DFT results

At the PBEsol level, L10 MnAl shows a compression modulus of 147 GPa. At the PBE+D3(BJ) level, Mg4AsI5 in I4/mmm shows a calculated band gap E_g of 1.05 eV. According to PBE, monoclinic ZrTa3Si8 in Cm, #8 has a calculated band gap E_g of 0.00 eV. At the Tersoff (force field) level, Ge7Si3 in R3m (-3% uniaxial strain along [11-20]) shows an E_strain of 8.795 meV atom⁻¹ and a uniaxial stress σ (positive in tension) of -4.229 GPa. According to PBE, orthorhombic ReCoB in Pnma, #62 has a mean atomic volume of 10.0 Å³/atom. In the lab, it shows a volume of 9.94 Å³/atom (diffraction). At the PBE level, orthorhombic LuOH in Fddd, #70 (pressure: 9 GPa) (remark: doubtful) shows a length of lattice vector a of 7.111 angstrom. At the PET-OMat-S (machine-learned potential) level, FeCoPtNi in Pmmm (+1% biaxial strain in the (001) plane) shows a mean atomic volume of 12.5 Å³/atom. At the PBEsol level, monoclinic Zn10SSe8Te in Cm, #8 (ε_biax = -2% in the (001) plane) shows a longest Te bond length in the first coordination shell of 2.587 angstrom and an ε_⊥ (normal to the (001) plane) of 1.599 %.